First-principles data

Nb4Co3 in P6/mmm, No. 191 by r²SCAN → volume 14 Å³ per atom
NiTaO4 in I4_1md, No. 109 by r2SCAN+rVV10 → volume 11 Å³ per atom
ordered Cd0.5Zn0.5SiAs2 in I-4, No. 82 by PET-MAD-S 1.6+D3(BJ) (machine-learned potential) → volume 22 Å³ per atom
CaZnGe in P-62m, No. 189 by GGA-PBEsol → volume 20 Å³ per atom
BaNiGe in Pnma, No. 62 by PET-MAD-S 1.6 (machine-learned potential) → volume 25 Å³ per atom [lab value: volume = 25.03 Å³/atom (293 K, diffraction)]
InNiO3 in Pnma, No. 62 by r²SCAN → volume 10 Å³ per atom
Nb3CoSb in P2_1/m, No. 11 by r2SCAN+rVV10 → volume 18 Å³ per atom
SnS (tin(II) sulfide) in I4/m, No. 87 by MACE-MPA-0 (machine-learned potential) → volume 32 Å³ per atom [lab value: SnS (Pnma): volume = 24.31 Å³/atom (diffraction)]